Ag₂B₂STe₂Se (space group C2) by r2SCAN -> calculated band-gap energy 1.2 eV
CoNi3 (space group P4/mmm) by HSE06 -> calculated band-gap energy 0.0 eV
Ga₃As₂Sb (space group P31m) by r2SCAN -> frequency of the lowest Γ-point optical mode (negative values denote imaginary frequencies) 52.76 1/cm, mean κ_lat (T = 300 K) 20.56 W/(m·K), lattice thermal conductivity perpendicular to the c axis at room temperature 20.78 W/(m·K), κL along the c axis at room temperature 20.11 W/(m·K), isotopically pure lattice thermal conductivity κ_pure at room temperature, averaged over x, y and z 20.94 W/(m·K)
BaMgSeS (space group Pmm2) by HSE06 -> max. Γ phonon freq. (computed cell) 321.8 1/cm, mixing enthalpy with respect to Pmmn BaMgS₂ and Pmmn BaMgSe₂ 16.07 meV atom⁻¹
Ti₃Ga (space group Pm3̄n) by MS-B86bl -> near-Fermi-level density of states (DOS, window half-width ≈ 0.2 eV) 1.222 states/eV per atom
Na₂O (space group Pnma) by PBEsol -> V/N 13 A^3/atom [observed: Na2O (Fm-3m): volume = 14.25 Å³/atom (diffraction)]
Sc₂InYN₄ (space group P4mm) by r2SCAN -> CBM effective mass 0.31 mₑ
YNiB₂ (space group Amm2), under 6 GPa pressure by HSE06 (remark: without LO-TO splitting) -> highest-frequency Γ mode without LO–TO splitting 1072 1/cm
BaAg₂AlS₄ (space group I222) by PBEsol -> near-Fermi-level density of states (DOS, window half-width ≈ 0.2 eV) 0.350 states/eV per atom, Hill shear modulus 22.34 GPa, polycrystalline Young's modulus (Hill) 59.19 GPa, ν (Hill average) 0.325, longitudinal wave velocity of the polycrystalline aggregate 4.236 km s⁻¹, transverse wave speed cT in a polycrystalline solid 2.157 km s⁻¹
LaHfPt2Ge2 (space group P-3m1) by r2SCAN -> enthalpy of formation -1.1 eV/atom
Fe2Ni3Cu (space group P4/mmm) by r2SCAN -> transverse wave speed cT in a polycrystalline solid 2.974 km s⁻¹, elastic-constant Debye temperature TD 444.7 K
RbNa₂Ce₃S₆ (space group C2/m) by PBEsol -> enthalpy of formation -1.7 eV/atom
cubic CdS (space group F4̄3m) by PBEsol+D3 -> V/N 24 A^3/atom [observed: volume = 24.81 Å³/atom (diffraction)]
Mg₂PtZn (space group P4/mmm) by HSE06 -> elastic-constant Debye temperature TD 274.5 K
Mg₃Ir₂PdIn₃ (space group P6̄2m) by SevenNet-l3i5 (machine-learned potential) -> incompressibility 107 GPa
Ti₆W₃NiPd₂ (space group Immm) by PBEsol -> V/N 15 A^3/atom